DFT results

Within r2SCAN + SOC, Tb3WB7 [Cmcm] (remark: The undoped crystal's own electrons and holes change the coefficient by 10 μV/K or more up to 10²¹ per cm³ at 300 K, up to 10²¹ at 600 K and up to 10²¹ at 900 K, and the second set's often at heavier doping and lower temperature too. Those values, of which some even have their sign reversed, hang on the overlap, and on giving electrons and holes the same relaxation time. r2SCAN can close a real gap. In the DFT code and without spin-orbit coupling, HSE06 gives these bands no gap) is found to have a c-axis electrical conductivity per relaxation time σ/τ of the undoped material at room temperature of 34 ×10¹⁸ per Ω m s, a c-axis electrical conductivity per relaxation time σ/τ of the undoped material at 600 K of 44 ×10¹⁸ per Ω m s and a c-axis electrical conductivity per relaxation time σ/τ of the undoped material at 900 K of 52 ×10¹⁸ per Ω m s.
Within r2SCAN+U, MnO6TaW [P42nm] (at 300 kelvin) is found to have a median MFP of heat-carrying phonons of 35 nm, a median heat-carrier speed of 3.0 km s⁻¹ and a median phonon lifetime (heat-carrying modes) of 9.1 ps.
V8C7 [P4332] (at 600 K) was studied in DFT (r2SCAN), where its 50% quantile of the κL-weighted phonon frequency distribution for a 100 nm grain size equals 134 cm⁻¹ and its 90% quantile of the κL-weighted phonon frequency distribution for a 100 nm grain size equals 213 cm⁻¹.
When Ca2SiO4 (P21/c) is measured, the volume is 12.32 Å³/atom (diffraction). Within DFT (r2SCAN), K2NiF4-type Ca2SiO4 [I4/mmm] is found to have a volume of 10.6 Å3/atom.
Hg7Rb2 [P-3m1] was studied in PBEsol + SOC, where its ρ(300 K) equals 52.0 μΩ cm.
Within r2SCAN+rVV10, Cs2Mn3Se4 [Ibam] (at 300 kelvin) is found to have a phononic part of the thermal conductivity of 1.5 W/m-K, a κL (isotopically pure) of 1.5 W/m-K, a lattice thermal conductivity at a crystallite size of 100 nm of 1.2 W/m-K, a lattice thermal diffusivity of 1.1 mm²/s, a constant-volume heat capacity of 1.38 MJ/(m³ K) and a Cv-weighted anharmonic phonon linewidth as % of frequency of 1.4.
Within DFT (r2SCAN), B6GaO12PZn3 [R3m] (remark: signs depend on the cell's orientation) is found to have a piezoelectric stress constant (e15) of 0.09 C/m², a piezoelectric stress constant (e22) of -0.13 C/m², a piezoelectric stress constant (e31) of 0.12 C/m² and a piezoelectric stress constant (e33) of -0.02 C/m².
potassium hydrogen cyanamide [P212121] was studied in r2SCAN+rVV10 and r2SCAN, where its C11 equals 44.7 GPa, its C12 equals 20.9 GPa, its C13 equals 23.0 GPa, its C22 equals 43.6 GPa, its C23 equals 18.5 GPa and its C33 equals 42.2 GPa.